Li$_2$Nb$_2$Se$_3$O (space group P3m1, No. 156) | HSE06 | theoretical E$_g$^dir: 1.647 eV
La$_2$FeZnO$_6$ (space group R-3, No. 148) | r2SCAN (remark: doubtful) | volume: 11.9 Å³/atom
Ca$_2$MnO$_3$ (space group P-3m1, No. 164) | TASK | magnetization M: 0.83 μB/atom
Ti2Mo2S5Te3 (space group P3m1), +2.25% uniaxial strain along [1-100] | MS-B86bl | electronic density of states near the Fermi level (within about 0.4 eV): 0.409 states/eV per atom
Sc3Ru2Pt (space group P4/mmm) | r2SCAN+rVV10 | volume: 16.5 Å³/atom
RuAl (space group P4/mmm, No. 123) | PBEsol | volume: 13.2 Å³/atom [experiment: RuAl (Pm-3m): volume 13.39 Å³/atom (diffraction)]
rutile IrO$_2$, (110) plane strained biaxially by -1.2% | r2SCAN | resistivity ρ at 300 K: 8.4 μΩ cm [experiment: unstrained IrO2 (rutile, P42/mnm): resistivity 49 μΩ cm (300 K)]
ordered Hg$_{0.25}$Zn$_{0.5}$Cd$_{0.25}$S$_{0.25}$Se$_{0.75}$ (space group Cm, No. 8), (001) plane strained biaxially by +1.5% | HSE06 (remark: without LO-TO splitting) | maximum zone-center phonon frequency (no LO-TO splitting): 262 cm-1
SiPtO4 (space group P2/m) | HSE06 | theoretical bandgap energy: 1.89 eV
tetragonal BaO$_2$ | r2SCAN (remark: doubtful: two programs disagree under PBEsol) | n$_e$ − n$_o$: 0.070
SrGeBr$_6$ (space group Fm-3m, No. 225) | PBEsol | VRH shear modulus G: 5.17 GPa | isotropic Young's modulus in the Voigt–Reuss–Hill (VRH) scheme: 14.30 GPa | elastic stiffness constant C$_{11}$: 51.56 GPa | elastic stiffness constant C$_{12}$: 4.73 GPa | elastic stiffness constant C$_{44}$: 0.43 GPa
thallium tin triiodide (space group R-3) | LDA (remark: doubtful: it includes the strain energy of another functional's geometry) | heat of formation: -0.78 eV atom⁻¹
Zr3PtCu2Zn3 (space group P-62m) | PET-OMat-S (machine-learned potential) (remark: doubtful: it relaxed to a cell whose proportions differ from the given one's by over 8%) | lowest zone-centre optic mode frequency (negative when imaginary): 100.9 cm-1
HfVSi$_2$C$_4$ (space group P3m1, No. 156) | RPA@r2SCAN | heat of formation: -0.05 eV atom⁻¹
KS$_8$ (space group I4/mmm, No. 139) | MACE-MPA-0 (machine-learned potential) (remark: without LO-TO splitting) | maximum zone-center phonon frequency (no LO-TO splitting): 651 cm-1
PdAg$_5$ (space group Cmmm, No. 65), (100) plane strained biaxially by +0.8% | optB88-vdW | theoretical bandgap energy: 0.00 eV
ordered Cd$_{0.5}$Zn$_{0.5}$S (space group Pmn2$_1$, No. 31) | r2SCAN+D3(BJ) | heat of formation: -0.93 eV atom⁻¹
Pd$_2$Ag$_2$Zn (space group I4/mmm, No. 139) | PBEsol | lowest zone-centre optic mode frequency (negative when imaginary): 90.71 cm-1
Zn$_6$S$_2$TeSe$_3$ (space group P1, No. 1) | DD-RSH-CAM | theoretical bandgap energy: 2.95 eV
MgTiGa$_2$ (space group P4/mmm, No. 123), uniaxially strained by -0.8% along [001] | r2SCAN | lowest zone-centre optic mode frequency (negative when imaginary): 144.2 cm-1
Y$_6$Pt$_3$AlGa$_2$ (space group C2, No. 5) | HSE06 | theoretical bandgap energy: 0.00 eV
CdCl$_3$ (space group C2, No. 5) | G0W0+BSE | binding energy of the lowest zero-momentum exciton: 3.170 eV | spectral position of the lowest-energy bright exciton: 5.468 eV | BSE refractive index at 589 nm: 1.724
TaNi$_4$ (space group I4/m, No. 87) | MACE-MPA-0 (machine-learned potential) (remark: without LO-TO splitting) | maximum zone-center phonon frequency (no LO-TO splitting): 209 cm-1
ordered Hg$_{0.5}$Cd$_{0.5}$S (space group P3m1, No. 156) | HSE06 | theoretical E$_g$^dir: 1.234 eV